DFT results

WCo₄NiSi₉ (R3m) | MACE-MPA-0 (machine-learned potential) | volume per atom: 13.4 Å³ per atom
V2FeGaN (P4/mmm) | PET-OMat-S (machine-learned potential) | volume per atom: 11.8 Å³ per atom
In₃Ga₃PAs₅ (R3), +0.5% [0001] uniaxial strain | MACE-MPA-0 (machine-learned potential) | volume per atom: 26.4 Å³ per atom
rhombohedral BiAlO3 (R3c), -0.5% biaxial strain in the (11-20) plane | PET-MAD-S 1.6 (machine-learned potential) | volume per atom: 11.0 Å³ per atom
WRu₂Pt (Amm2) | PET-OMat-S (machine-learned potential) | volume per atom: 14.8 Å³ per atom
LaIrSi (P2₁3) | DFT (PBEsol) | volume per atom: 21.4 Å³ per atom; vs observed: volume 21.47 Å³/atom (diffraction)
Ti₆RhPd (Pm3̄) | DFT (PBEsol) | volume per atom: 15.4 Å³ per atom
CdZrF6 (P-31c) | DFT (r2SCAN) | volume per atom: 15.8 Å³ per atom
Ca2Pt2Ga (Immm) | PET-OMat-S (machine-learned potential) | volume per atom: 21.7 Å³ per atom
C₂H₈ClNOSn (P1̄) | rVV10 | volume per atom: 11.3 Å³ per atom
NbVI6 (P-31m) | r2SCAN+D3(BJ) | volume per atom: 36.0 Å³ per atom
ThRhAs (P-43m) | DFT (PBEsol) | volume per atom: 22.0 Å³ per atom